With PBEsol, we obtain for SrFeCoSi2 in I-4m2 an atomic volume of 16 Å³ per atom.
With HISS, we obtain for Y7Ni2Te2 in Imm2 an atomic volume of 27 Å³ per atom.
With r²SCAN+D3(BJ), we obtain for HfSe3 in P21/m an atomic volume of 24 Å³ per atom.
With HSE06, we obtain for δ-Pd2Al3 an atomic volume of 16 Å³ per atom.
With PBEsol, we obtain for In2CrO6 in I-42m an atomic volume of 12 Å³ per atom.
Calculations on ScAl3Ge2Se2 in I4/mmm with SevenNet-0 (machine-learned potential) yield an atomic volume of 20 Å³ per atom.
With PBEsol, we obtain for MnCo5Ni4 in Pmmm (remark: doubtful) an atomic volume of 10 Å³ per atom.
With PET-MAD-S 1.6 (machine-learned potential), we obtain for Ir3Rh3Al8 in Pm an atomic volume of 15 Å³ per atom.
With r2SCAN, we obtain for CaLaSe2 in I41/amd an atomic volume of 27 Å³ per atom.
Calculations on NiCu3 in R-3m with r²SCAN+rVV10 yield an atomic volume of 11 Å³ per atom.
With HSE06, we obtain for LuGaC in P21/m an atomic volume of 15 Å³ per atom.
With HSE06, we obtain for CaTi2WO8 in C2/m an atomic volume of 12 Å³ per atom.
With PBEsol, we obtain for Ba2SrGa in P4/mmm an atomic volume of 43 Å³ per atom.
Calculations on FeIrPt6 in I4/mmm with r2SCAN yield an atomic volume of 15 Å³ per atom.
Calculations on ordered Hf0.2Ti0.8N in Immm with r2SCAN yield an atomic volume of 10 Å³ per atom.
With PET-OMAD-S (machine-learned potential), we obtain for Ti2TaBi in P4/mmm an atomic volume of 19 Å³ per atom.
Calculations on SrCaSi in P4/nmm with r2SCAN yield an atomic volume of 31 Å³ per atom. As measured, SrCaSi (Pnma) has a volume of 30.63 Å³/atom (diffraction).
Calculations on Ca2AuBi in Fm-3m with PBEsol yield an atomic volume of 26 Å³ per atom.
With PBEsol, we obtain for Cs2Hg2Br2I3Cl in Pm an atomic volume of 43 Å³ per atom.
Calculations on Sc4IrCuAuIn in P2/m with SevenNet-l3i5 (machine-learned potential) yield an atomic volume of 19 Å³ per atom.
Calculations on Mg4TeS3O16 in P-43m with r2SCAN yield an atomic volume of 21 Å³ per atom.
Calculations on KFeS3 in R-3m with r²SCAN-L yield an atomic volume of 21 Å³ per atom.
Calculations on In3Sn in Pm-3m with LDA yield an atomic volume of 25 Å³ per atom.
With HSE06, we obtain for Rb2MgI4 in I4/mmm an atomic volume of 44 Å³ per atom.